Computed values

triclinic Hf₂S₄Br₃Cl (#1) / rVV10 (remark: without LO-TO splitting) / highest zone-center phonon 512 cm⁻¹
Sc2InAl2N5 (R-3m) / PBEsol / bulk modulus 221 GPa
SrTa2O6 (P4/mmm) / SOGGA / volume 13.6 Å³ per atom; vs expt.: SrTa2O6 (Pnma): volume = 13.12 Å³/atom (diffraction)
tetragonal BeCN₂ (#119), biaxial ε∥ = +3%, (001) plane / optB86b-vdW / computed smallest direct gap 4.259 eV
Ga6AsP2Sb3 (C2/m) / PET-OMAD-S (machine-learned potential) / shear modulus (Hill average) 23.45 GPa / Young's modulus (Hill average) 63.09 GPa / Poisson's ratio (Hill average) 0.345 / longitudinal speed of sound in a polycrystal 3.961 km/s / transverse speed of sound in a polycrystal 1.925 km/s / elastic Debye temperature 236.7 K
Ba4N2ClI (R-3m) / PBEsol / lowest optical phonon at the zone centre (negative if imaginary) 27.07 cm⁻¹
monoclinic Sn₂TiSe₄Te₂ (#12) / PBEsol+DMFT / largest lasting moment of a d shell in the paramagnet 0.066 μB / largest instantaneous moment of a d shell 1.466 μB / mass enhancement of the quasiparticles 1.032
tetragonal NiPt₅Fe₂ (#139) / EAM (force field) / volume 13.4 Å³ per atom